Simulation summary

## trigonal InCuS2 (No. 156)
HSE06 hybrid DFT results
lowest optical phonon at the zone centre (negative if imaginary): 73.21 cm⁻¹

## Rh2CuGa (Fm-3m)
rSCAN results
calculated band gap: 0.0 eV

## tetragonal La2MnZnN (No. 123)
r2SCAN meta-GGA results
lattice constant a: 5.289 Å
lattice constant c: 3.814 Å
density: 6.415 g/cm³
mean distance to the nearest neighbour: 2.473 Å

## tetragonal LaRhAs (No. 109), -1.5% biaxial strain parallel to (001)
SOGGA results
volume: 21 Å³/atom
expt.: unstrained LaRhAs (I41md): volume 21.84 Å³/atom (diffraction)

## monoclinic NaS (disodium disulfide) (No. 12)
PET-OMAD-S+D3(BJ) (machine-learned potential) results
volume: 19 Å³/atom
expt.: NaS (R-3m): volume 26.23 Å³/atom (diffraction)

## tetragonal MgLaZnIn2 (No. 107)
AM05 results
volume: 24 Å³/atom

## tetragonal Hf3RuCd2 (No. 123)
r2SCAN-L results
energy of formation: -0.2 eV/atom

## rhombohedral Ca3Al2Se6 (No. 146)
optPBE-vdW results
remark: doubtful
hole mass (harmonic mean over directions): 2.278 m_e